Sr6LiMgIn4 (space group C2/m), uniaxially strained by -0.5% along [100] | HSE06 hybrid DFT | calculated band-gap energy 0.00 eV
LiCa2AgCl6 (space group R3), under biaxial strain of +1% in the (0001) plane | HSE06 hybrid DFT | calculated band-gap energy 5.25 eV
SrGeF (space group R-3m), shear strain of +2.25% between the [1-100] and [11-20] directions | r2SCAN+D3(BJ) | calculated band-gap energy 0.70 eV
La4Ti3O12 (space group R-3) | PBEsol+U | calculated band-gap energy 3.44 eV [lab value: optical gap 3.9 eV (at an unstated temperature, from a diffuse-reflectance Tauc plot, on a powder)]
AcMnTeO6 (space group P312) | HSE03 (remark: doubtful: the run may have ended in a false, metastable or unconverged electronic or spin state) | calculated band-gap energy 0.00 eV
Sr3Sc3Ge2NbO14 (space group P321) | r2SCAN meta-GGA | calculated band-gap energy 4.36 eV
Au2In2Sb (space group P3m1), under an applied pressure of 2 GPa | BEEF-vdW | calculated band-gap energy 0.00 eV
BaTiPb2O6 (space group P4mm) | SOGGA11-X | calculated band-gap energy 3.33 eV
Ta7Fe (space group Im-3m) | PBEsol+DMFT | calculated band-gap energy 0.00 eV
Au2CuP (space group P4/mmm) | AM05 | calculated band-gap energy 0.00 eV
Cs2SnCl3Br (space group I4mm) | evGW0@r2SCAN | calculated band-gap energy 3.02 eV
Ga2Al3Sb5 (space group Cm) | r2SCAN meta-GGA | calculated band-gap energy 1.10 eV